Experiment gives Ti3Al (P63/mmc) a Debye temperature of 495 K (polycrystal, calorimetric, specific heat).
Task: estimate the r2SCAN meta-GGA result for L12 trititanium aluminide (remark: metallic, and in good metals electrons carry most of the heat).
Answer: bulk over shear modulus 1.61, longitudinal sound speed 6.82 km/s, transverse sound speed 3.98 km/s, mean sound speed 4.41 km/s, Debye temperature 515 K and minimum lattice thermal conductivity 1.3 W/(m K)

Q: What does r2SCAN+rVV10 give for monoclinic PtTe5 [No. 10] (remark: metallic, and in good metals electrons carry most of the heat)?
A: The bulk over shear modulus is 1.66, the longitudinal sound speed is 3.11 km/s, the transverse sound speed is 1.80 km/s, the mean sound speed is 1.99 km/s, the Debye temperature is 193 K and the minimum lattice thermal conductivity is 0.39 W/(m K).

Q: What does r2SCAN+U+rVV10 give for C12H18MnO14S2 [P-1]?
A: The bulk over shear modulus is 2.27, the longitudinal sound speed is 4.27 km/s, the transverse sound speed is 2.25 km/s, the mean sound speed is 2.51 km/s, the Debye temperature is 352 K and the minimum lattice thermal conductivity is 1.1 W/(m K).

Task: estimate the r2SCAN meta-GGA result for tetragonal Y2AgZn7 [No. 115] (remark: metallic, and in good metals electrons carry most of the heat).
Answer: bulk over shear modulus 3.07, longitudinal sound speed 4.24 km/s, transverse sound speed 2.02 km/s, mean sound speed 2.27 km/s, Debye temperature 258 K and minimum lattice thermal conductivity 0.67 W/(m K)

Q: What does r2SCAN+U give for Sc2VO5 [Pna21]?
A: The bulk over shear modulus is 2.14, the longitudinal sound speed is 8.51 km/s, the transverse sound speed is 4.57 km/s, the mean sound speed is 5.10 km/s, the Debye temperature is 682 K and the minimum lattice thermal conductivity is 2.0 W/(m K).

Task: estimate the r2SCAN meta-GGA result for Ti6Fe5Ru [Immm] (remark: metallic, and in good metals electrons carry most of the heat).
Answer: bulk over shear modulus 1.81, longitudinal sound speed 7.15 km/s, transverse sound speed 4.03 km/s, mean sound speed 4.49 km/s, Debye temperature 568 K and minimum lattice thermal conductivity 1.5 W/(m K)

Task: estimate the r2SCAN meta-GGA result for orthorhombic BaCaTi2O6 [No. 38].
Answer: bulk over shear modulus 1.72, longitudinal sound speed 6.11 km/s, transverse sound speed 3.50 km/s, mean sound speed 3.89 km/s, Debye temperature 496 K and minimum lattice thermal conductivity 1.3 W/(m K)

Q: What does r2SCAN+U give for triclinic Zn3V4(PO4)6 [No. 2]?
A: The bulk over shear modulus is 2.15, the longitudinal sound speed is 7.52 km/s, the transverse sound speed is 4.03 km/s, the mean sound speed is 4.50 km/s, the Debye temperature is 602 K and the minimum lattice thermal conductivity is 1.8 W/(m K).

Q: What does r2SCAN meta-GGA give for monoclinic InV3O9 [No. 15]?
A: The bulk over shear modulus is 1.55, the longitudinal sound speed is 4.40 km/s, the transverse sound speed is 2.59 km/s, the mean sound speed is 2.87 km/s, the Debye temperature is 334 K and the minimum lattice thermal conductivity is 0.82 W/(m K).

Q: What does r2SCAN meta-GGA give for Y2Ir3CuSi4 [P-4m2] (remark: metallic, and in good metals electrons carry most of the heat)?
A: The bulk over shear modulus is 3.32, the longitudinal sound speed is 5.08 km/s, the transverse sound speed is 2.35 km/s, the mean sound speed is 2.65 km/s, the Debye temperature is 310 K and the minimum lattice thermal conductivity is 0.84 W/(m K).

Task: estimate the r2SCAN meta-GGA result for orthorhombic TaCoNiIr [No. 47] (remark: metallic, and in good metals electrons carry most of the heat).
Answer: bulk over shear modulus 1.85, longitudinal sound speed 5.43 km/s, transverse sound speed 3.04 km/s, mean sound speed 3.38 km/s, Debye temperature 428 K and minimum lattice thermal conductivity 1.2 W/(m K)

Q: What does r2SCAN+rVV10 give for BaCa3S4 [P4/mmm]?
A: The bulk over shear modulus is 1.57, the longitudinal sound speed is 5.78 km/s, the transverse sound speed is 3.39 km/s, the mean sound speed is 3.76 km/s, the Debye temperature is 379 K and the minimum lattice thermal conductivity is 0.80 W/(m K).